- wurtzite gallium nitride in No. 186, uniaxial strain ε = -1.2% along [112̄0]: HSE06 average volume per atom 11.3 A^3/atom; vs measured: unstrained GaN (P63mc): volume = 11.52 Å³/atom (diffraction)
- rhombohedral Ag₅In in No. 155: LDA average volume per atom 16.7 A^3/atom